DFT results

Crystal  Space group  System  Theory  Remark  Result  measured
ZnCd$_2$Se$_2$Te  #119  -  DFT (PBEsol)  -  volume 27.9 Å³ per atom  -
AuLiC$_2$  #187  -  DFT-LDA  -  volume 15.0 Å³ per atom  -
YMn2Ga2C  P4/mmm  -1% uniaxial strain along [100]  r2SCAN meta-GGA  -  lowest optical phonon at the zone centre (negative if imaginary) 142.6 cm⁻¹  -
LaMgAg  I4/mmm  -  HSE06 hybrid DFT  doubtful: it includes the strain energy of another functional's geometry  energy of formation -0.21 eV per atom  -
Co2FeAl  Fm-3m  -1% biaxial strain in the (001) plane  PBEsol+SOC  -  net moment 1.23 μB per atom  unstrained Co2FeAl (L2_1 Heusler, partly disordered, Fm-3m): saturation moment per atom = 1.323 μB (SQUID magnetometry)
ordered CsBeBr$_{1.5}$Cl$_{1.5}$  #1  -  r2SCAN meta-GGA  -  mean distance from Br to its nearest neighbour 2.161 Å  -
AgIn2PSe2  I-4m2  -0.5% biaxial strain in the (001) plane  DFT (PBEsol)  without LO-TO splitting  top optical phonon 309 cm⁻¹  -
ordered Mg$_{0.4}$Zn$_{0.2}$Cd$_{0.4}$S$_{0.4}$Te$_{0.6}$  #8  -  MACE-MPA-0 (machine-learned potential)  -  energy of formation -0.72 eV per atom  -
Co$_4$NiNb  #216  -  DFT (PBEsol)  -  density of states within about 0.2 eV of the Fermi level 1.739 states/eV per atom; spin polarisation near the Fermi level -66.64 %; shear modulus (Hill average) 96.96 GPa; Young's modulus (Hill average) 255.5 GPa; elastic constant C11 357.1 GPa; elastic constant C12 171.9 GPa  -
SnHf$_3$  #223  -  r2SCAN+D3(BJ)+SOC  -  volume 21.2 Å³ per atom  -
NiLiMg$_2$  #123  constrained to the Mg$_2$PdNi lattice  DFT (PBEsol)  -  density of states within about 0.2 eV of the Fermi level 0.457 states/eV per atom; largest spin moment on one atom 0.000 μB; Drude plasma energy (mean over directions) 6.151 eV; Drude plasma energy (in the basal plane) 6.379 eV; Drude plasma energy (along c) 5.669 eV; resistivity times mean free path, ρλ (mean over directions) 9.239 10⁻¹⁶ Ω m²  -
InCu$_4$Sr  #216  -  HSE06 hybrid DFT  -  density of states within about 0.2 eV of the Fermi level 0.341 states/eV per atom  -
Ag$_2$KSbSe$_4$  #121  ε$_{biax}$ = -1% in the (100) plane  DFT (PBEsol)  -  density of states within about 0.2 eV of the Fermi level 0.032 states/eV per atom; energy relative to the unstrained cell 0.349 meV/atom; mean in-plane stress, positive in tension -0.186 GPa  -
Ga$_4$N$_2$PSb  #8  -  r2SCAN meta-GGA  -  density of states within about 0.2 eV of the Fermi level 0.239 states/eV per atom  -
Zr2CB  Pmma  -  DFT (PBEsol)  -  bulk modulus 198 GPa  -
Al$_3$Ga$_4$N$_7$  #160  -  DFT (PBEsol)  -  lowest optical phonon at the zone centre (negative if imaginary) 85.13 cm⁻¹  -